Task: estimate the SevenNet-0 (machine-learned potential) result for Ir3Co5 [Fmm2, no. 42].
Answer: lowest optical phonon frequency at Γ (imaginary shown as negative) 72.51 cm⁻¹

Task: estimate the GGA-PBE result for TiNbC2 [P4/mmm].
Answer: DOS within ~0.2 eV of EF 0.316 states/eV per atom and average band velocity magnitude at EF 6.321 10⁵ m/s

Q: What does GGA-PBEsol give for BaLiAgGeSe4 [I-4] (+2% uniaxial strain along [001]) (remark: doubtful)?
A: The ⟨ε∞⟩ is 7.119 and the long-wavelength refractive index n∞ averaged over polarisation directions is 2.668.

Q: What does GGA-PBEsol give for CdP2 [I4122] (+3% shear strain between [110] and [001])?
A: The CBM effective mass is 0.30 m_e.

In the lab, unstrained Li (R-3m) shows a volume of 21.06 Å³/atom (20 K, diffraction).
Q: What does MEAM (force field) give for 9R Li [R-3m] (+1% uniaxial strain along [0001])?
A: The cell volume per atom is 21.4 Å^3/atom.

Q: What does LDA give for C2SiN4 [Pm, no. 6]?
A: The cell volume per atom is 7.3 Å^3/atom.

Q: What does SevenNet-0 (machine-learned potential) give for HfSiC2 [P63mc, no. 186] (-0.8% biaxial strain in the (0001) plane)?
A: The strain energy is 1.515 meV/atom and the ⟨σ∥⟩ (tension positive) is -2.398 GPa.

Task: estimate the HSE06+D3(BJ) result for BaVS3 [P63/mmc, no. 194] (on the lattice of BaZrS3).
Answer: highest spin moment of any atom 1.333 Bohr magnetons

Q: What does r2SCAN+rVV10 give for GaB5N4P2 [P3m1, no. 156]?
A: The calculated bandgap is 0.00 eV.

Q: What does PET-MAD-S 1.6 (machine-learned potential) give for CaZn2P2 [P-3m1, no. 164] (on the lattice of CaZn2As2) (remark: without LO-TO splitting)?
A: The top zone-centre optical mode is 269 cm⁻¹.

When Sb (R-3m) is measured, the bulk modulus is 39.7 GPa.
Q: What does LDA give for simple cubic Sb?
A: The compression modulus is 67 GPa.

Q: What does r²SCAN give for Sr2PbSnO6 [Fm-3m, no. 225]?
A: The ρ_calc is 6.938 g/cm3, the average nearest-neighbour interatomic distance is 2.220 Å, the lattice parameter along the a axis is 8.300 Å and the average distance from the Pb site to its 6 nearest neighbors is 2.119 Å.